Computed values

At the PET-MAD-S 1.6 (machine-learned potential) level, the (10-10) surface of wurtzite CdSe in P63mc (18.7 Å film) shows a surface formation energy of 0.33 J/m^2. According to PBEsol, a 2D slab of GaSe (under -0.8% of biaxial strain in its plane) has an electron affinity of 3.63 eV. At the r2SCAN+D3(BJ) level, a sheet of MoSSe in P3m1 (2 layers) shows an energy of cleavage of 0.47 J/m^2. According to PBE, the (11-20) AlN surface (9.4 Å film) has an ionization potential of 5.82 eV. Experiment gives AlN (P63mc) an ionisation energy of 9.5 eV (air-exposed epitaxial film, unchanged after sputter and anneal, synchrotron ARUPS). At the PBEsol level, tetrataenite (NiFe) shows a mean atomic volume of 10.8 Å³/atom. As measured, NiFe (P4/mmm) has a volume of 11.49 Å³/atom (diffraction). According to PBE, Cd2Zn3S4Se in Cm has a calculated widest gap in the density of states around E_F of 0.710 eV and a calculated occupied-unoccupied gap of 0.710 eV. At the HSE06@PBE level, H5As3O10 in P-1 shows a calculated electronic band gap of 5.04 eV. At the LDA level, a sheet of ZrSn2S6 in C2/m (1 layer) shows an electron affinity of 5.94 eV. According to PBEsol, the (10-10) TaNbN2 surface in P-3m1 (5.0 Å film) has a ⟨d_NN⟩ of 2.105 Å, a vertical distance between the film's topmost and bottommost nuclei of 3.783 Å and a shortest nearest-neighbor distance of 2.073 Å. According to r2SCAN+SOC, B substituting for C (site 2 of 2) in Ta2NbC3 in C2/m (1 in 15) (remark: doubtful: it includes the strain energy of another functional's geometry) has a substitutional energy of 0.10 eV. According to B3LYP, Sc5Al3N8 in Cmm2 has a calculated electronic band gap of 2.21 eV. According to PBEsol, Pt6STe5 in Cm has a mean atomic volume of 21.7 Å³/atom.